Computed values

compound & space group & case & theory & result & experiment \\
\hline
Ga3InN4 & P-43m & - & HSE06@PBE & calculated minimum direct band gap 2.134 eV & Ga3InN4 (alloy, P63mc): band gap = 2.55 eV (film, 105 nm, 295 K, optical transmission) \\
Zn3Ge & I4/mmm, tetragonal & - & AM05 & volume 15.0 Å³ per atom & - \\
TiSnS4 & - & 2D form, ε_biax = +3% in plane & MACE-MPA-0 (machine-learned potential) & frequency of the lowest Γ-point optical mode (negative values denote imaginary frequencies) -148.4 cm^-1 & - \\
Mg2GdPtCd2 & P-62m, hexagonal & - & PBE+U & net magnetic moment μ 1.24 μB/atom & - \\